Computed values

When NbMn6Ge6 (P6/mmm) is calculated with DFT-r2SCAN, the density is 7.88 g/cm³, the cohesive energy is 3.96 eV/atom and the states at Fermi level is 0.243 per eV per atom.
We ran DFT-HSE06 on PKU-5 (Al4B6O15) and found that its calculated least direct gap is 7.94 eV.
We ran DFT-r2SCAN on Al18AuBa5Pt (P4/nmm) and found that its surface energy of the lowest termination of the easiest face is 0.53 J/m² and its work function of the lowest termination of the easiest face is 1.67 eV.
We ran DFT-r2SCAN on indium antimonate (I41md) and found that its energy of formation is -1.7 eV/atom.
We ran DFT-r2SCAN on CaNi4Sr (F-43m) and found that its shear modulus is 37 GPa and its Young's modulus is 97 GPa.
We ran r²SCAN+rVV10 on NaLaCuH5 (Ama2) and found that its density is 3.94 g/cm³, its energy above competing phases is 51 meV/atom and its cohesive energy is 3.03 eV/atom.
When MnAl7F24 (P-1) is calculated with r²SCAN0, the calculated band gap is 5.0 eV.
We ran DFT-r2SCAN on F6GaInMg (Pnma) and found that its volume is 15 Å³/atom.
We ran DFT-r2SCAN on Al2BiLaO6 (Cmc21) and found that its energy of formation is -2.9 eV/atom.
When NbGa3 (I4/mmm) is calculated with r²SCAN+rVV10, the density is 8.08 g/cm³, the energy above competing phases is -25 meV/atom, the cohesive energy is 4.34 eV/atom and the states at Fermi level is 0.15 per eV per atom.
We ran the study of a defect in HSE06 (with r²SCAN's lattice and size correction) on interstitial H in NaSrSmO3 (Imm2) (remark: 4f levels left out) and found that its interstitial hydrogen's donor level below the conduction-band bottom, by HSE06 is 1.41 eV, its defect's acceptor level by HSE06, above the valence-band top is 3.66 eV, its defect's deepest level by HSE06, from the nearer band edge is 1.41 eV and its formation energy of interstitial H⁺ at the valence-band top, from H2 gas, by HSE06 is -1.94 eV.
When hydrogen in an interstitial position (H_i) in B4Cr2Ti (Immm) is calculated with DFT-r2SCAN (remark: in a cell of 28 atoms), the binding energy of one added H atom is -0.77 eV and the volume that one added H atom takes up is 3.2 Å³.
We ran r²SCAN+rVV10 on SiTe2Tl (I-42m) and found that its shear modulus is 8 GPa and its Young's modulus is 20 GPa.
When the Ge3Nb4Sc(001) surface (I4/mcm) is calculated with DFT-r2SCAN, the surface energy is 1.6 J/m2.
When CuGeSbTe (R3m) is calculated with r²SCAN+rVV10, the net moment is 0.0 μB/atom.
When BeSe2Zn (Pmn21) is calculated with DFT-r2SCAN, the density is 4.85 g/cm³, the energy above competing phases is 33 meV/atom and the cohesive energy is 3.44 eV/atom.
We ran DFT-HSE06 on BaO8Sr3Ti2 (P4mm) and found that its calculated least direct gap is 3.57 eV, its calculated band gap with spin-orbit coupling is 3.40 eV, its density is 5.31 g/cm³ and its energy above competing phases is 19 meV/atom.
We ran r²SCAN+rVV10 on F2HfN8Y8 (R3m) and found that its shear modulus is 103 GPa and its Young's modulus is 250 GPa.
We ran the study of a defect (r²SCAN+rVV10, along one configuration coordinate) on Rb on Sr's site in Na6SrBr8 (Fm-3m) and found that its defect's Huang-Rhys factor is 107.2 and its room-temperature width of the acceptor's emission band is 0.68 eV.
We ran DFT-HSE06 on MgBeSe2 (Pna21) and found that its calculated least direct gap is 4.12 eV.
When the (111) surface of Sc8C2N3 (C2/m) is calculated with DFT-r2SCAN, the work function is 3.1 eV.
We ran DFT-r2SCAN on the As7NaNi3Zr6(0001) surface (P-6m2) (non-spin-polarized) and found that its surface energy is 0.5 J/m2.
We ran DFT-r2SCAN on CGa2PtTa3 (Fd-3m) and found that its volume is 14 Å³/atom.
When the pyrite-type platinic oxide(210) surface is calculated with DFT-r2SCAN, the surface energy is 1.9 J/m2.
When Ba31CaN32SiTi7 (P1) is calculated with r²SCANh, the calculated band gap is 1.9 eV.
We ran RPBE on the (001) surface of Nb2Ga2GeSi (Pm) and found that its adsorption energy of O by RPBE is -0.03 eV.
We ran derived from HSE06, and from the study of a defect (r²SCAN, against HSE06's band edges) on hydrogen in an interstitial position (H_i) in ErO6Pr3 (R-3) (remark: 4f levels left out) and found that its formation energy of H⁺ at hydrogen's donor level is 1.51 eV.
We ran DFT-r2SCAN on Co5Ge (Cmme) and found that its volume is 11 Å³/atom.
We ran DFT-r2SCAN on Pa3Si (Pm-3m) and found that its energy of formation is -0.3 eV/atom.
When silver monoiodide (I4/mmm) is calculated with HSE06+D3, the volume is 30 Å³/atom. In experiments on AgI (P6mm), the volume is 34.45 Å³/atom (diffraction).
When HgMg4S5 (I-4) is calculated with DFT-r2SCAN, the bulk modulus is 59 GPa.
We ran r²SCAN, harmonic on Mg2Nb2O7 (C2/m) and found that its lowest optical phonon at Γ (negative if imaginary) by r2SCAN is -6 cm⁻¹, its highest phonon at Γ without the LO shift by r2SCAN is 923 cm⁻¹, its lowest phonon among the waves that double the cell (negative if imaginary) by r2SCAN is -49 cm⁻¹, its most imaginary phonon (negative, or 0 if there is none) by r2SCAN is -49 cm⁻¹ and its top of the phonon spectrum by r2SCAN is 1010 cm⁻¹.